Simulation summary

[r2SCAN] TeSe3O12 (P2): volume = 11.0 Å³ per atom
[optB88-vdW] Ag2TeBr6 (R-3): calculated band gap = 1.79 eV
[PBEsol] Cd3Hg3Se5Te (P3m1): volume = 29.4 Å³ per atom
[LDA] Al4PAs2Sb (P-42m), under uniaxial strain of -1.2% in the [110] direction: calculated smallest direct gap = 0.538 eV
[PBEsol] Nb2Fe3Sn2 (R3m): electron effective mass = 0.35 electron masses
[LAK] LaZnGa2 (R-3m) (remark: doubtful: it includes the strain energy of another functional's geometry): formation energy = -0.54 eV per atom
[HISS] Y2NiZn (Amm2): volume = 22.2 Å³ per atom
[PBEsol] ScZr2Si (I-4m2), constrained to the ScZr2Al lattice: resistivity times mean free path, ρλ (in the basal plane) = 11.61 10⁻¹⁶ Ω m², resistivity times mean free path, ρλ (along c) = 18.30 10⁻¹⁶ Ω m²
[PBEsol] Mg2Cd2HgSeTe4 (Cm): hole mass (harmonic mean over directions) = 0.199 m_e, highest zone-centre vibration of the computed cell = 277.1 cm⁻¹, energy of mixing from Cd4HgSeTe4 and Mg4HgSeTe4 in the Imm2 structure = 2.162 meV/atom
[PBEsol] YPtGe3 (I4mm): lowest optical phonon at the zone centre (negative if imaginary) = 54.34 cm⁻¹, resistivity from phonons at 300 K (in the basal plane) = 35.52 μΩ cm, resistivity from phonons at 300 K (along c) = 98.58 μΩ cm, electron-phonon coupling constant λ = 0.808, electrons' mean free path at 300 K = 4.489 nm
[HSE12s] A7 Sb, ε_biax = +1.5% in the (10-10) plane: lowest optical phonon at the zone centre (negative if imaginary) = 126.6 cm⁻¹
[PBEsol] InHBr (C2/m): formation energy = -0.44 eV per atom
[r2SCAN+SOC] Mg2HgCd3S3Te3 (P31m): volume = 29.4 Å³ per atom
[r2SCAN+SOC] CaTiZnGa (F-43m), on the lattice of CaScZnGa: density of states within about 0.2 eV of the Fermi level = 0.709 states/eV per atom, largest spin moment on one atom = 1.109 μB, largest orbital moment on one atom, in size = 0.023 μB
[HISS+SOC] L10 VRh: volume = 13.1 Å³ per atom; vs measured: volume = 13.58 Å³/atom (diffraction)
[r2SCAN+D3(BJ)] TaWS2Se2 (P3m1), ε_biax = +2% in the (0001) plane (remark: without LO-TO splitting): highest zone-center phonon = 400 cm⁻¹
[PBEsol+D3] CdZnSi2As4 (I-4), +2% biaxial strain in the (100) plane: lowest optical phonon at the zone centre (negative if imaginary) = 52.62 cm⁻¹
[PBEsol+SOC] NaAcTe2 (P63/mmc) (remark: doubtful: it includes the strain energy of another functional's geometry): formation energy = -1.30 eV per atom
[HSE06] LaScRu (P4/nmm): calculated band gap = 0.00 eV
[r2SCAN+D4] CdInAsS (R3m): electron effective mass = 0.06 electron masses
[revTPSS] MgHfNiZn (F-43m): calculated band gap = 0.00 eV
[r2SCAN] BaCdB2O5 (C2), constrained to the BaMgB2O5 lattice: static dielectric constant = 9.5
[r2SCAN+rVV10] CuNb2S5O (P1): density of states within about 0.2 eV of the Fermi level = 0.260 states/eV per atom
[r2SCAN] LaYMn2Ru2P4 (C222): volume = 15.8 Å³ per atom
[PET-OMat-S (machine-learned potential)] V2Pt (Fmmm): volume = 14.2 Å³ per atom
[rev-vdW-DF2] WPt2 (I4/mmm) (remark: doubtful): mean Fermi velocity = 2.261 10⁵ m/s
[PBEsol] TiAu3In2 (P4/mmm): bulk modulus = 113 GPa
[HSE06] Ba2Tl2O5 (Ima2), ε_biax = +1.2% in the (001) plane: calculated band gap = 0.00 eV
[PBEsol] Na2CdSnSe4 (I-4): mean electronic relative permittivity = 5.525, long-wavelength refractive index (mean over directions) = 2.351
[r2SCAN] Ga3AlBi3N (Pmm2): density of states within about 0.2 eV of the Fermi level = 0.298 states/eV per atom
[HSE12] MoN (P63/mmc), under uniaxial strain of +0.75% in the [0001] direction: volume = 9.8 Å³ per atom; vs measured: unstrained MoN (P63mc): volume = 10.01 Å³/atom (diffraction)
[PBEsol] V2MoO8 (Cmm2), +2% uniaxial strain along [100], other dimensions held: energy relative to the unstrained cell = 4.596 meV/atom, uniaxial stress, positive in tension = 5.675 GPa